At the PBEsol level, CdAs2 (I4122) shows a mean atomic volume of 25 Å^3/atom.
At the PBEsol level, silver aluminate (AgAlO₂) (P3m1, no. 156) shows a mean atomic volume of 11 Å^3/atom. Experiment gives AgAlO2 (P63/mmc) a volume of 11.09 Å³/atom (diffraction).
According to LAK, ruthenium (Ru) has a mean atomic volume of 14 Å^3/atom. As measured, Ru (P63/mmc) has a volume of 13.57 Å³/atom (diffraction).
At the r2SCAN level, ZnTl2SiSe4 (I-42m) shows a mean atomic volume of 26 Å^3/atom.
At the r2SCAN-L level, La₂C (lanthanum carbide) (P3̄m1, no. 164) shows a mean atomic volume of 28 Å^3/atom.
According to PBEsol, the V-Mn-In compound VMnIn (I4mm, no. 107) has a mean atomic volume of 14 Å^3/atom.
At the SevenNet-l3i5 (machine-learned potential) level, RuAl2 (Fm-3m) shows a mean atomic volume of 17 Å^3/atom.
According to PET-OMat-S (machine-learned potential), CoSnCl5F (P1) has a mean atomic volume of 23 Å^3/atom.
At the LDA level, MgAg2SiTe4 (I-4) shows a mean atomic volume of 30 Å^3/atom.
At the PET-OMat-S (machine-learned potential) level, L10 AuCu (P4/mmm, no. 123) shows a mean atomic volume of 15 Å^3/atom. Measurements on AuCu (P4/mmm) find a volume of 14.39 Å³/atom (diffraction).
At the vdW-DF3-opt2 level, PdPtSi (palladium platinum silicide) (F4̄3m, no. 216) shows a mean atomic volume of 15 Å^3/atom.
According to PET-MAD-S 1.6 (machine-learned potential), AsTe₃ (P4/mmm, no. 123) has a mean atomic volume of 29 Å^3/atom.